Calculated properties

Measurements on unstrained AlSb (F-43m) find a density of 4218 kg/m³ (298 K). DFT-PBEsol predicts that zinc-blende aluminum antimonide (ε_[001] = -1.5%, uniaxial) has a density of 4.257 g/cm³, a mean distance to the nearest neighbour of 2.661 Å, a shortest distance from Al to its first shell of neighbours of 2.661 Å, a longest distance from Al to its first shell of neighbours of 2.661 Å and a mean transverse strain of 0.509 %.
DFT (LDA) predicts that rhombohedral AlScN2 (space group R-3m) has a theoretical band gap of 0.6 eV.
DFT-PBEsol gives tetragonal Cd2STe (space group P-4m2) a theoretical band gap of 0.4 eV.
DFT-PBEsol predicts that L12 Cu3Al has a bulk modulus of 150 GPa.
DFT-PBEsol predicts that Ti3Ta3Al2 (space group R32) has a volume of 17 Å³/atom.
In experiments on Li2S (Fm-3m), a = 5.71 Å (fluorite, X-ray diffraction) and the density is 1.66 g/cm³. DFT-PBEsol predicts that cubic lithium sulfide has a lattice constant a of 5.655 Å, a density of 1.687 g/cm³, a mean distance to the nearest neighbour of 2.449 Å, a shortest distance from Li to its first shell of neighbours of 2.449 Å and a longest distance from Li to its first shell of neighbours of 2.449 Å.
PBEsol+SOC gives tetragonal VTiB2 (space group P4/mmm) a density of states within about 0.2 eV of the Fermi level of 0.379 states/eV per atom and a mean Fermi velocity of 5.866 10⁵ m/s.
Measurements on CuScO2 (3-layer polytype, R-3m) find an optical gap of 3.88 eV (powder, UV-vis absorption spectra). hybrid DFT (HSE06) gives 2H-copper scandium oxide a theoretical smallest direct gap of 3.763 eV.
DFT (r2SCAN) predicts that AlB2N2P (space group P3m1) (-1% biaxial strain in the (0001) plane) has a strain normal to the (0001) plane of 0.279 %.
In experiments on Rh (Fm-3m), the bulk modulus is 275 GPa (fcc). DFT-PBEsol gives fcc rhodium a bulk modulus of 297 GPa.
PET-OMAD-S (machine-learned potential) gives cubic magnesium silver antimonide (space group F-43m) (at 3 gigapascals) (remark: without LO-TO splitting) a highest zone-center phonon frequency of 196 cm-1.
DFT-PBEsol predicts that Sr2ZnN2 (space group I4/mmm) (+2.25% biaxial strain in the (001) plane, other dimensions held) (remark: doubtful) has a hole mass (harmonic mean over directions) of 0.789 m_e.
PET-OMAD-S (machine-learned potential) predicts that tetragonal PbCaLi2O4 (space group I-42m) (remark: without LO-TO splitting) has a highest zone-center phonon frequency of 536 cm-1.
Measurements on CoAl (Pm-3m) find a resistivity of 16.6 μΩ cm. DFT (r2SCAN) predicts that β-cobalt aluminide has a phonon-limited resistivity at 300 K of 3 μΩ cm.
DFT-PBEsol gives hexagonal Ga2AgTi (space group P-6m2) a phonon-limited resistivity at 300 K of 30 μΩ cm.
DFT-PBEsol predicts that alpha-copper gallium oxide (under biaxial strain of +1% in the (0001) plane) has an energy relative to the unstrained cell of 1.671 meV/atom and a mean in-plane stress, positive in tension of 2.724 GPa.